Within r2SCAN, cubic Sr2ZrTiO6 [Fm-3m, No. 225] is found to have a volume of 13 A^3/atom. Sc2ZrTe4 [C2/m] was studied in rev-vdW-DF2, where its volume equals 28 A^3/atom. Within r2SCAN, orthorhombic TaRu2 [Pnma, No. 62] is found to have a volume of 15 A^3/atom. Within r2SCAN+rVV10, cubic ordered MgTe0.25Se0.75 [P-43m, No. 215] is found to have a volume of 28 A^3/atom. Within r2SCAN, tetragonal Sr2RhO4 (distrontium rhodate) [I4/mmm, No. 139] is found to have a volume of 14 A^3/atom. orthorhombic Li2SiO3 (lithium metasilicate) [Cmc21, No. 36] was studied in r2SCAN, where its volume equals 10 A^3/atom. In experiments on Li2SiO3 (Cmc21), the volume is 9.83 Å³/atom (298 K, diffraction). Within r2SCAN, tetragonal Fe5Ga3Ge2 [P4/mmm, No. 123] (treated as non-magnetic) is found to have a volume of 12 A^3/atom. Within revTPSS, cubic MnRh3 [Pm-3m, No. 221] is found to have a volume of 13 A^3/atom. Within r2SCAN, tetragonal Y5Al3C4 [P4/mbm, No. 127] is found to have a volume of 17 A^3/atom. Within r2SCAN, orthorhombic Al2SnO5 [Pnnm, No. 58] is found to have a volume of 12 A^3/atom. Within r2SCAN, tetragonal Y2WO6 (yttrium oxytungstate) [I-42m, No. 121] is found to have a volume of 14 A^3/atom. In experiments on Y2WO6 (P212121), the volume is 12.98 Å³/atom (diffraction). Within r2SCAN, Pr2Ga [Pnma] is found to have a volume of 29 A^3/atom. In experiments on Pr2Ga (Pnma), the volume is 28.10 Å³/atom (diffraction). Within r2SCAN+rVV10, tetragonal CaHgZn2Te4 [I-42m, No. 121] is found to have a volume of 33 A^3/atom. Within r2SCAN, hexagonal Mg2Al [P63/mmc, No. 194] is found to have a volume of 20 A^3/atom. Within rev-vdW-DF2, Rb2Rh3Te6 [C2/m] is found to have a volume of 31 A^3/atom. Within r2SCAN, rhombohedral ZnHfO3 [R-3c, No. 167] is found to have a volume of 12 A^3/atom. Within r2SCAN, CeCuSi [P63/mmc] is found to have a volume of 20 A^3/atom. In experiments on CeCuSi (P63/mmc), the volume is 20.44 Å³/atom (diffraction). BaCdPF [P4/nmm] was studied in r2SCAN, where its volume equals 23 A^3/atom. Within r2SCAN, trigonal YZr5N6 [P-3m1, No. 164] is found to have a volume of 12 A^3/atom. monoclinic Al2VO5 [C2/c, No. 15] was studied in r2SCANh, where its volume equals 9 A^3/atom. Within r2SCAN, tetragonal GaIr2O6 [P42/mnm, No. 136] is found to have a volume of 10 A^3/atom. Within r2SCAN, tetragonal BaMg4Si3 [P4/mmm, No. 123] is found to have a volume of 23 A^3/atom. Measurements on it find a volume of 22.90 Å³/atom (293 K, diffraction). rhombohedral BaSr2(PO4)2 [R-3m, No. 166] was studied in r2SCAN0, where its volume equals 13 A^3/atom. triclinic Cu3V2O8 (copper(II) orthovanadate) [P-1, No. 2] was studied in HSE06, where its volume equals 13 A^3/atom. Experiment gives it a volume of 11.98 Å³/atom (diffraction).